Computed values

PET-OMat-S (machine-learned potential) gives a (11-20) slab of barium yttrium zinc germanide (BaYZn2Ge2) [P-3m1] (thickness t = 6.4 Å) a surface energy of 0.77 J/m².

PBEsol gives Zn(W) in barium tungsten oxide (Ba3W2O9) [R-3c] (sublattice concentration 1/4) a net spin moment of the cell of 4 μB and a largest spin moment on one atom of 0.643 μB.

r2SCAN predicts that a (010) slab of Ba-Zn-In compound Ba5ZnIn2 [Pbam] (thickness t = 7.1 Å) has a density of states within about 0.2 eV of the Fermi level of 0.818 states/eV per atom.

PBEsol gives a slab cut parallel to the (001) plane of Pd-Au-Cu compound Pd2AuCu2 (film thickness ca. 9 Å, Miller indices {110} in the underlying tetragonal lattice, Pt substitution at the outermost Pd positions) a mean distance to the nearest neighbour of 2.534 Å, a height between the outermost atoms of 7.274 Å and a distance from a replaced site to the nearest atom of the rest of the film of 2.490 Å.

HSE06 predicts that the Ag2GeS3 (001) surface [P2_1/c] (thickness t = 11.7 Å) has a calculated smallest direct gap of 2.821 eV. In the lab, bulk Ag2GeS3 (Cmc21) shows a smallest direct gap of 2.13 eV (powder, UV-vis diffuse reflectance).

PBEsol gives Gd(La) in lanthanum zinc germanide (La2ZnGe) [Fm-3m] (sublattice concentration 1/16) a substitution energy of -0.01 eV.

HSE06 predicts that V(Zn)^0 in zinc aluminum telluride (Zn3Al2Te6) [R3] (calculated in a cell of 33 atoms) has a calculated gap between filled and empty levels of 1.278 eV.

r2SCAN predicts that the Sc-Fe-Al compound ScFeAl5 [P4/mmm] (remark: doubtful: the average over energy may be far from the value at the Fermi level itself, and can even change the other way) has a density of states within about 0.4 eV of the Fermi level of 0.411 states/eV per atom.

r2SCAN+D3(BJ)-ATM predicts that the Sr2CuP2O8 (001) surface [C2/m] (thickness t = 6.3 Å) (remark: not the ground state) has a largest spin moment on one atom of 0.693 μB.

r2SCAN gives NiAs-type TiSe a density of states within about 0.4 eV of the Fermi level of 0.672 states/eV per atom.

r2SCAN gives V(Ag)^0 in Mg-La-Pt-Ag compound Mg4La2PtAg [Amm2] (32-atom supercell, referenced to the pure elements) a defect formation energy of 1.10 eV.

HISS gives a (001) slab of beryllium phosphide (BeP2) [C2/c] (thickness t = 7.5 Å) a surface energy of 1.54 J/m².

PET-OMat-S (machine-learned potential) predicts that the Zr-Ta-Co-Ni compound ZrTaCo2Ni2 [Imm2] has a transverse speed of sound in a polycrystal of 2.736 km/s and an elastic Debye temperature of 385.2 K.

HSEsol gives a two-dimensional (2D) nanosheet of ordered HfS1.5Se0.5 [P-3m1] (1L) a calculated band gap of 1.59 eV.

r2SCAN+D3(BJ) predicts that a sheet of AgBrCl [Cm] (2 layers) has a mean distance to the nearest neighbour of 2.514 Å, a height between the outermost atoms of 8.734 Å and a mean spacing of the layers of 5.719 Å.

SevenNet-0 (machine-learned potential) gives the Pd-Pt-Ni-Sn compound Pd3Pt3NiSn [Amm2] a volume of 15.6 Å³ per atom.